According to RPBE, a neutral phosphorus vacancy defect (VP) in ordered In₀.₅Al₀.₅P in P4̄m2, no. 115 (supercell size: 32 atoms, reference: pure elements) (remark: doubtful: it includes the strain energy of another functional's geometry) has a defect formation energy of 2.9 eV. According to PBEsol, SnGe in F-43m has an energy of formation of 0.0 eV/atom. At the r2SCAN level, the titanium monosilicide(010) surface in Cmmm, no. 65 (10.3 Å thick layer) shows a work function of 3.6 eV. According to HSE06@PBE, Ga₃Al₃As₅N in P31m, no. 157 has a calculated band gap of 1.3 eV. At the PBE level, ordered AlP₀.₅As₀.₅ in P3m1, no. 156 (remark: doubtful: it includes the strain energy of another functional's geometry) shows an energy of formation of -0.6 eV/atom. According to PBEsol, ordered Sn₀.₅Ge₀.₅O₂ in C2, no. 5 has a volume of 19 Å³/atom. According to PBE, IrCo in R-3m has a density of states within about 0.2 eV of the Fermi level of 1.306 states/eV per atom, a mean Fermi velocity of 4.201 10⁵ m/s, a spin polarisation near the Fermi level of -7.43 % and a largest spin moment on one atom of 1.326 μB. According to PBEsol, a nanosheet of ordered In₀.₅Ga₀.₅Te has a calculated band gap of 1.6 eV. At the PBEsol level, the (110) surface of NbCoSn in F-43m (8.3 Å film) shows a calculated band gap of 0.0 eV. At the PBE level, Si₃C in P4̄m2, no. 115 shows a lattice constant a of 3.438 Å and a lattice constant c of 5.026 Å. According to PBEsol, the Ti₄VCN₄(001) surface in Immm, no. 71 (14.9 Å thick layer) has a surface energy of 3.0 J/m2. At the PBEsol level, Cu₂In₂SeS₃ in C2, no. 5 shows a lattice constant a of 12.47 Å, a lattice constant b of 5.553 Å and a lattice constant c of 5.552 Å. At the PBE level, a (11-20) film of InN (about 7 Å thick) shows an ionization energy of 5.4 eV. According to LDA, oxygen at the nitrogen position (ON) (site 3 of 3) in Ga₂Al₂N₃P in Pm, no. 6 (substituted fraction x = 1/12) has a substitution energy of -1.4 eV. According to PBE, the vacancy-ordered double perovskite rubidium hexachlorotellurate(111) surface (18.3 Å thick layer) has a calculated band gap of 2.7 eV. Experiment gives bulk Rb2TeCl6 (Fm-3m) an optical gap of 2.38 eV (300 K, diffuse reflectance). According to r2SCAN, brucite-type H₂CdO₂ has a calculated smallest direct gap of 2.649 eV. According to PBEsol, Fe₂Co₃Ga in P4/mmm, no. 123 has a lattice constant a of 2.826 Å and a lattice constant c of 8.377 Å. According to r²SCAN+D3(BJ), cadmium at the indium position (CdIn) (next to 1 In and 3 Se) in ordered InTe₀.₅Se₀.₅ in P6₃mc, no. 186 (substituted fraction x = 1/16) has a substitution energy of 0.6 eV. According to LDA, a sheet of MnSnH3 in Cmcm (2 layers) (remark: doubtful) has a cleavage energy of 0.3 J/m2. At the PBEsol level, the (100) surface of CaPd2As2 in I4/mmm (8.6 Å film) (remark: doubtful) shows a density of states within about 0.2 eV of the Fermi level of 0.440 states/eV per atom. According to LDA, LiAuSn₂ in P3̄m1, no. 164 has a lattice constant a of 4.300 Å, a lattice constant c of 5.265 Å, a density of 8.692 g/cm³, a mean distance to the nearest neighbour of 2.697 Å and a shortest distance between two atoms of 2.632 Å. According to PBE+D3(BJ), a nanosheet of ordered W₀.₅Mo₀.₅S₂ in Pmma, no. 51 (3 ML) has a cleavage energy of 0.6 J/m2. At the PBE+D3(BJ) level, the Si₅C₃(010) surface in Cm, no. 8 (8.0 Å thick layer) (remark: doubtful: the cells may differ in a second way, such as a distortion that only some of them made, so their differences needn't come from the stated change) shows a calculated band gap of 0.0 eV. At the PET-OMAD-S (machine-learned potential) level, In₂Al₂As₂PSb in Amm2, no. 38 shows a volume of 26 Å³/atom. At the PET-OMat-S (machine-learned potential) level, Hg4TeS3 in P-43m shows a transverse speed of sound in a polycrystal of 1.424 km/s and an elastic Debye temperature of 154.4 K. At the HSE06@PBE level, the ordered Ge₀.₅Si₀.₅O₂(100) surface in Cmmm, no. 65 (12.3 Å thick layer) shows an ionization energy of 9.4 eV. According to PBEsol, ZrPtSi₂ in Pmc2₁, no. 26 (remark: without LO-TO splitting) has a top optical phonon of 362 cm-1. According to MACE-MPA-0 (machine-learned potential), YLuAl₂O₆ in R32, no. 155 has a volume of 10 Å³/atom. At the PBE+D3(BJ) level, 1T-hafnium diselenide in P3̄m1, no. 164 shows a volume of 24 Å³/atom. At the r2SCAN level, a neutral H interstitial in α-SnO in P4/nmm (under -0.75% of biaxial strain in the (001) plane, 32-atom cell) shows a density of states within about 0.4 eV of the Fermi level of 0.071 states/eV per atom. According to PBEsol, neutral antisite zinc on the zirconium sublattice (ZnZr) in MgCu2-type ZrZn₂ (24 atoms/cell) has a density of states within about 0.4 eV of the Fermi level of 0.750 states/eV per atom. At the LDA level, Hf substituting for Nb (site 2 of 2) in LaYNb2O8 in C2 (1 in 4) (remark: doubtful: it includes the strain energy of another functional's geometry) shows a substitution energy of 1.0 eV.